## Ga4TeSe3 (P3m1)
PET-OMat-S+D3(BJ) (machine-learned potential) results
Hill shear modulus: 17.35 GPa
Young's modulus (Voigt–Reuss–Hill average): 43.60 GPa
elastic stiffness constant C11: 83.92 GPa
elastic stiffness constant C12: 23.68 GPa
elastic stiffness constant C13: 9.80 GPa
elastic stiffness constant C33: 38.43 GPa

## Cs2GeCl6 (Fm-3m)
PW91 results
remark: doubtful: it includes the strain energy of another functional's geometry
enthalpy of formation: -1.45 eV per atom
measured: formation enthalpy -1451 kJ/mol (single crystal, 298 K)

## ScGaAlN3 (11-20) surface (P3m1), 4.8 Å film
HSE03 results
EA: 2.72 eV

## HfZrO4 (P-421m), neutral Hf vacancy, 24-atom cell
GGA-PBEsol results
remark: doubtful
calculated widest DOS gap near the Fermi level E_F: 3.149 eV

## BN, Al on the B site (Al_B) in a sheet, 1 in 16
GGA-PBE results
remark: doubtful
EA: 2.04 eV

## InSbSe3 (R3m)
LDA (VWN) results
m_h* (harmonic average over directions): 0.347 m_0

## PbPTe3, As on the P site (As_P) in a sheet, 1 in 6
HSE06@PBE results
E_vac − E_VBM: 5.50 eV

## InSb-I
LDA results
mean atomic volume: 33.2 Å³/atom
measured: volume 33.98 Å³/atom (diffraction)

## W3Zr2Si4 (C2/m)
r²SCAN results
enthalpy of formation: 0.00 eV per atom

## SnGeS4 (P2/m), freestanding sheet, 3 layers
PBE+D3 results
E_vac − E_VBM: 6.45 eV

## CoAuIn2Al2 (R-3m), (11-20) surface, 8.4 Å film
r²SCAN results
WF: 4.34 eV

## CrB-type YGe (Cmcm), (010) surface, 10.8 Å film
GGA-PBE results
avg. NN distance r_NN: 2.855 Å
z_max − z_min of the slab's atomic positions: 8.154 Å
minimum interatomic distance: 2.750 Å

## Ca2AgZn (010) surface (Amm2), 8.1 Å film
GGA-PBEsol results
WF: 3.17 eV

## La3LuO6 (11-20) surface (P3m1), 3.9 Å film
GGA-PBE results
E_vac − E_VBM: 4.23 eV

## In2GaSb3 (P3m1), under +2% of biaxial strain in the (0001) plane ({111} on the underlying cubic axes)
GGA-PBEsol results
remark: doubtful
mean density of states in a window of roughly ±0.4 eV centred on E_F: 0.067 states/eV per atom

## MoSTe (P6_3mc), N on the S site (N_S), 25% N
SCAN results
calculated ε(lowest unoccupied) − ε(highest occupied): 0.000 eV